Calculated properties

Q: What does MACE-MPA-0 (machine-learned potential) give for orthorhombic In2GaAlAs4 (Pmm2, #25) (on the lattice of In2GaAlSb4)?
A: The minimum optical phonon frequency ω_min at the Γ point (imaginary modes negative) is 56.93 cm^-1.

Q: What does DFT (LDA) give for tetragonal ordered Sc0.5In0.5N (P4/mmm, #123)?
A: The heat of formation is -1.14 eV/atom.

Task: estimate the SevenNet-0 (machine-learned potential) result for tetragonal cerium(IV) germanate (I4_1/a, #88).
Answer: heat of formation -2.56 eV/atom

Measurements on unstrained Gd2O3 (Ia-3) find a band gap of 5.4 eV (at an unstated temperature).
Q: What does B3LYP give for trigonal gadolinia (P-3m1, #164) (on the lattice of La2O3)?
A: The calculated bandgap energy is 5.18 eV.

In experiments on NaI (Fm-3m), the highest zone-centre phonon is 115 cm⁻¹ (film, far-infrared transmission).
Q: What does DFT-PBEsol give for NaCl-type sodium iodide (-3% uniaxial strain along [111]) (remark: doubtful; without LO-TO splitting)?
A: The maximum zone-center phonon frequency (no LO-TO splitting) is 132 cm^-1.

Task: estimate the DFT (r2SCAN) result for trigonal NbCrCN (P3m1, #156).
Answer: V/N 9.7 Å³/atom

Task: estimate the DFT (r2SCAN) result for Sc2AsPO8 (I-4m2) (+1.5% biaxial strain in the (001) plane).
Answer: conduction-band effective mass 0.90 m0

Q: What does rigid-ion Morse (force field) give for GeSi3O8 (Immm)?
A: The energy relative to the ordered Cmmm structure is -0.193 meV per atom.